DFT results

* 1T-HfTe₂: r²SCAN+D4 longitudinal speed of sound 2.55 km/s, transverse speed of sound 1.57 km/s, Debye temperature 154 K
* B1 ClLi: revPBE longitudinal speed of sound 5.06 km/s, transverse speed of sound 2.95 km/s, Debye temperature 367 K; vs lab value: longitudinal speed of sound 5.17 km/s (rock salt, 300 K, Hill average of single-crystal constants, ultrasonic pulse), transverse speed of sound 3.058 km/s (298 K), Debye temperature 420 K (from measurements near half the Debye temperature)
* Ca₃LiO₆Os in R-3c: BEEF-vdW longitudinal speed of sound 5.72 km/s, transverse speed of sound 3.23 km/s, Debye temperature 457 K
* C15 V₂Zr in Fd-3m: revPBE+D3 longitudinal speed of sound 5.14 km/s, transverse speed of sound 1.68 km/s, Debye temperature 227 K; vs lab value: Debye temperature 230 K (from the room-temperature elastic constants, on a polycrystal)